Crystal; Symmetry; Case; expt.; Theory; Remark; Result
Ta3NbC4; I4/mmm; under uniaxial strain of -2.25% in the [100] direction; -; BLYP; -; computed energy gap 0.00 eV
Hf2SnSiO8; I-4m2; (100) biaxial strain, ε∥ = +4.5%, ε⊥ = 0; -; MACE-MPA-0+D3(BJ) (machine-learned potential); -; "elastic strain energy 65.30 meV/atom; mean in-plane stress σ∥ (positive = tensile) 16.83 GPa"
HfZrS4; -; sheet; -; PBEsol; without LO-TO splitting; ω_max(Γ) 335 cm^-1
monoclinic HfO2; P21/c; under uniaxial strain of -1% in the [001] direction; unstrained HfO2 (P21/c): volume 11.53 Å³/atom (diffraction); PET-MAD-S 1.6 (machine-learned potential); -; volume per atom 11.5 Å³ per atom